{"compound": "VAl₃O₆", "space_group": "R3, rhombohedral", "system": "-2% equibiaxial strain in (0001)", "method": "PET-OMat-S (machine-learned potential)", "volume [Å³ per atom]": 9.0}
{"compound": "SiC", "space_group": "P6₃/mmc, hexagonal", "method": "PBE+D3(BJ)", "volume [Å³ per atom]": 8.2, "experiment": "SiC (R3m): volume = 10.33 Å³/atom (diffraction)"}